ordered Sc0.8In0.2N (R-3m, #166), -1% biaxial strain in the (0001) plane | WC | calculated direct gap E_g,dir: 1.242 eV
In5AlN6 (Cm, #8), +1.5% uniaxial strain along [100] | DFT (PBEsol) (remark: doubtful: the gap is so narrow that the bands may be crossed or inverted) | calculated direct gap E_g,dir: 0.097 eV
TiSn3O8 (I-42m) | LAK | calculated direct gap E_g,dir: 2.960 eV
rhombohedral LaAlO3, +1% biaxial strain in the (0001) plane | r²SCAN0 | calculated direct gap E_g,dir: 6.721 eV; vs expt.: unstrained LaAlO3 (R-3c): band gap 5.6 eV (single crystal, optical measurement)
Si3GeSn2 (Imm2, #44), -2% uniaxial strain along [010] | DFT-LDA (remark: doubtful: the gap is so narrow that the bands may be crossed or inverted) | calculated direct gap E_g,dir: 0.143 eV
Pb2SnTiO6 (P4/mmm, #123) | r2SCAN meta-GGA | calculated direct gap E_g,dir: 2.178 eV
ordered In0.5Ga0.5S, atomically thin sheet, +0.5% biaxial strain in its plane | PBEsol+SOC | calculated direct gap E_g,dir: 2.045 eV
CsGeI3 (R3m, #160) | r2SCAN meta-GGA | calculated direct gap E_g,dir: 1.075 eV; vs expt.: band gap 1.6 eV